[HSE06] Ag2 S2 Se2 Sn1 Zn1 (C2, No. 5): computed band gap = 1.03 eV
[HSE06] Na1 Rb2 Sb1 Se4 (I4̄2m, No. 121): computed band gap = 2.46 eV
[r2SCAN+rVV10] Sc3 Se1 Te2 (C2/m, No. 12): computed band gap = 0.00 eV
[HSE06] wurtzite-derived Mg₂PN₃: computed band gap = 5.14 eV [expt.: band gap = 5.3 eV (powder, N K-edge X-ray emission and absorption spectroscopy)]
[HSE06] Li2TeS3 (P21/c): computed band gap = 1.62 eV [expt.: optical gap = 1.95 eV (at an unstated temperature, from the optical absorption spectrum)]
[r²SCAN] C15 PuNi₂: computed band gap = 0.00 eV
[revTPSS] Nb1 W5 (Cmmm, No. 65): computed band gap = 0.00 eV
[HSE06 with spin-orbit coupling] Bi4 O7 (P1̄, No. 2): computed band gap = 2.14 eV [expt.: band gap = 1.89 eV (optical gap quoted from earlier work)]